When SnZnCdO₄ in Pmma, No. 51 (uniaxial strain ∥ [001]: +3%) is calculated with GGA-PBEsol (remark: doubtful), the hole conductivity effective mass (directional harmonic mean) is 2.801 m0. We ran mBJ on Nb₂ScLaO₈ in I4̄, No. 82 (uniaxial strain ∥ [001]: +3%, transverse dimensions constant) and found that its CBM effective mass is 4.03 m0. When Sn₃Si₇ in R3m, No. 160 is calculated with LDA, the mean atomic volume is 23.2 Å³/atom. We ran GGA-PBEsol on CaBaSi₄ in C222₁, No. 20 (+0.75% equibiaxial strain in (010)) and found that its maximum first-shell bond length around barium is 4.018 Å and its ε_⊥ (normal to the (010) plane) is -0.393 %. We ran GLLB-SC on Zn₂CdO₃ in Cm, No. 8 (uniaxial strain ∥ [100]: +3%, transverse dimensions constant) and found that its calculated VBM–CBM gap is 1.48 eV. We ran LDA on a free-standing 2D crystal of MoS₂ and found that its VBM depth below vacuum is 6.15 eV. We ran PET-OMAD-S (machine-learned potential) on Zr2CuSe4 in Fd-3m (+1% biaxial strain in the (110) plane, other dimensions held) and found that its elastic strain energy is 2.402 meV per atom and its ⟨σ_∥⟩ (tension positive) is 1.696 GPa. We ran GGA-PBE on VWNb₂O₈ in C2/m, No. 12 (-0.8% equibiaxial strain in (100)) (remark: not the ground state) and found that its unit-cell edge length a is 9.806 Å, its b lattice parameter is 5.809 Å, its c-axis lattice parameter is 4.802 Å, its mass per unit volume is 6.661 g cm⁻³, its nearest-neighbor distance averaged over all atoms is 1.987 Å and its minimum distance from O to its nearest neighbors is 1.967 Å. When KNa2LiO2 in I4mm is calculated with MACE-MPA-0 (machine-learned potential), the frequency of the lowest Γ-point optical mode (negative values denote imaginary frequencies) is 41.26 cm⁻¹. When MnKSb in P4/nmm, No. 129 is calculated with r2SCAN+rVV10, the calculated VBM–CBM gap is 1.24 eV. We ran HSE06@PBE on low quartz (SiO₂) and found that its calculated VBM–CBM gap is 7.80 eV. In the lab, it shows a band gap of 9.0 eV (quartz, approximate). We ran LDA on Al₁₀MoW in P312, No. 149 (uniaxial strain ∥ [11̄00]: +0.75%) and found that its mean atomic volume is 15.0 Å³/atom. We ran GGA-PBEsol on Ti₃Sr₂BaO₉ in P3̄m1, No. 164 (+1.5% equibiaxial strain in (0001)) and found that its frequency of the lowest Γ-point optical mode (negative values denote imaginary frequencies) is -157.7 cm⁻¹, its direction-averaged optical dielectric constant is 6.553 and its directionally averaged long-wavelength refractive index is 2.560. When GaInSeTe in R3m, No. 160 (+1.5% equibiaxial strain in (0001)) is calculated with PBE+D3(BJ), the unit-cell edge length a is 4.110 Å, the c-axis lattice parameter is 24.55 Å, the mass per unit volume is 5.426 g cm⁻³, the nearest-neighbor distance averaged over all atoms is 2.653 Å, the minimum distance from Te to its nearest neighbors is 2.811 Å and the maximum first-shell bond length around tellurium is 2.811 Å. When Pt₃S₄Se₂ in P3̄m1, No. 164 (+3% equibiaxial strain in (0001)) is calculated with LDA (remark: doubtful: it includes the strain energy of another functional's geometry), the elastic strain energy is 49.79 meV per atom. We ran B3LYP on Sc3Y2AlN6 in P3m1 and found that its calculated minimum direct energy gap is 3.203 eV. When Ti₂CN in R3̄m, No. 166 (+1% equibiaxial strain in (0001)) is calculated with GGA-PBEsol, the mean atomic volume is 9.7 Å³/atom. We ran GGA-PBEsol on NiPtCoFe in Pmmm, No. 47 (uniaxial strain ∥ [001]: +1.6%) (remark: doubtful) and found that its Fermi velocity averaged over the Fermi surface is 3.420 10⁵ m/s and its uniaxial tensile stress (negative in compression) is 3.683 GPa. We ran WC on Mo₂SSe₂Te in P3m1, No. 156 (+0.5% equibiaxial strain in (0001)) and found that its calculated VBM–CBM gap is 0.47 eV. We ran PET-OMAD-S (machine-learned potential) on Li₂GeMoO₆ in R3̄, No. 148 and found that its mean atomic volume is 9.5 Å³/atom. We ran GGA-PBE on V4CP2 in P-62m (-4.5% uniaxial strain along [11-20]) and found that its unit-cell edge length a is 9.513 Å, its c-axis lattice parameter is 3.206 Å, its mass per unit volume is 5.673 g cm⁻³, its nearest-neighbor distance averaged over all atoms is 2.111 Å, its minimum distance from C to its nearest neighbors is 1.973 Å and its maximum first-shell bond length around carbon is 2.103 Å. Experimentally, unstrained V4CP2 (P-62m) has a = 9.567, c = 3.166 Å (X-ray diffraction). We ran PET-MAD-S 1.6+D3(BJ) (machine-learned potential) on InScY₂N₄ in R3m, No. 160 (-2.4% equibiaxial strain in (112̄0)) and found that its elastic strain energy is 17.95 meV per atom and its ⟨σ_∥⟩ (tension positive) is -9.506 GPa. When fluorite TiO₂ in Fm3̄m, No. 225 is calculated with AM05, the hole conductivity effective mass (directional harmonic mean) is 0.572 m0. When TiO2 (anatase, I41/amd) is measured, the hole mass is 0.8 m_e. When Al₃NiW in I4mm, No. 107 (in the WRuAl₃ lattice) is calculated with GGA-PBE, the electronic density of states near the Fermi level (within about 0.2 eV) is 0.658 states/eV per atom.